Sn4SiGe3 (space group P3m1), (0001) in-plane biaxial strain of +3%
functional: PET-MAD-S 1.6 (machine-learned potential)
E(ε) − E(0): 16.91 meV per atom
average of the two in-plane principal stresses (tension taken as positive): 3.109 GPa

AgCuPdAl (space group F-43m)
functional: r2SCAN meta-GGA
length of lattice vector a: 6.115 Å
ρ_calc: 8.854 g cm⁻³
average nearest-neighbor distance: 2.648 Å

rock-salt SnSb, (001) in-plane biaxial strain of +1%
functional: DFT-LDA
average volume per atom: 28.1 Å³ per atom
expt.: unstrained SnSb (Fm-3m): volume 28.79 Å³/atom (diffraction)

GaBN2 (space group P-6m2)
functional: DFT (PBEsol)
remark: doubtful: it includes the strain energy of another functional's geometry
formation enthalpy: 0.32 eV atom⁻¹

KIn2CP (space group P4mm)
functional: DFT (PBEsol)
remark: doubtful
N(E) within ~0.2 eV of EF: 0.171 states/eV per atom

CoPt2Si6 (space group Immm)
functional: MACE-MPA-0 (machine-learned potential)
formation enthalpy: -0.44 eV atom⁻¹

MgZnSiO4 (space group C2/m)
functional: DFT (PBE)
me*: 0.36 m0

Gd3MnGaS7 (space group P63)
functional: PBE+U
length of lattice vector a: 9.805 Å
c-axis lattice parameter: 6.173 Å
expt.: a = 9.7, c = 6.07 Å

Hf3VS8 (space group P-3m1), (0001) in-plane biaxial strain of +2%
functional: MS2
net magnetization: 0.08 μB/atom

AuAg5Cl6 (space group R3)
functional: PET-OMat-S (machine-learned potential)
average volume per atom: 27.2 Å³ per atom

bcc Ti
functional: r2SCAN meta-GGA
N(E) within ~0.2 eV of EF: 2.224 states/eV per atom
average electron speed at the Fermi level: 3.025 10⁵ m/s

CuInHfTiO6 (space group R3)
functional: DFT (PBE)
calculated energy band gap: 1.09 eV

L12 Ni3Pd, without spin polarization
functional: DFT (PBE)
calculated energy band gap: 0.00 eV

Nb2CAs MAX phase (space group P63/mmc)
functional: r2SCAN meta-GGA
length of lattice vector a: 3.342 Å
c-axis lattice parameter: 11.88 Å
ρ_calc: 7.879 g cm⁻³
average nearest-neighbor distance: 2.342 Å
expt.: a = 3.31, c = 11.9 Å (MAX phase), density 8.025 g/cm³ (theoretical density from lattice parameters)

Ga3AsSb2 (space group Imm2), uniaxial strain ∥ [100]: -2.4%
functional: PET-OMAD-S (machine-learned potential)
remark: without LO-TO splitting
highest-frequency Γ mode without LO–TO splitting: 247 1/cm

Fe3Co2Mn (space group P-3m1), (10-10) in-plane biaxial strain of -1%
functional: DFT (PBEsol)
average volume per atom: 10.8 Å³ per atom

CuGaC2O6 (space group R-3)
functional: DFT (PBEsol)
formation enthalpy: -1.32 eV atom⁻¹

CsKCl2 (space group R-3m), -0.5% biaxial strain in the (0001) plane
functional: DFT (PBE)
E(ε) − E(0): 0.233 meV per atom
average of the two in-plane principal stresses (tension taken as positive): -0.104 GPa

tetrarooseveltite (BiAsO4), (001) in-plane biaxial strain of -2%
functional: DFT (PBE)
lattice strain perpendicular to the (001) planes: 2.277 %

TiMoAl (space group F-43m)
functional: MACE-MPA-0 (machine-learned potential)
remark: without LO-TO splitting
highest-frequency Γ mode without LO–TO splitting: 233 1/cm

SnGeN2 (space group Ima2), shear strain of +3.6% between the [001] and [100] directions
functional: DFT (PBEsol)
calculated minimum direct band gap: 1.449 eV

TiNbMo2N4 (space group Cm), under 1.5 GPa pressure
functional: DFT (PBEsol)
average volume per atom: 9.9 Å³ per atom

Sn2Pb3SSe4 (space group Cm)
functional: DFT-LDA
average volume per atom: 26.7 Å³ per atom

SnGeO4 (space group Cmmm), -3% uniaxial strain along [001]
functional: DFT (PBE)
remark: without LO-TO splitting
highest-frequency Γ mode without LO–TO splitting: 742 1/cm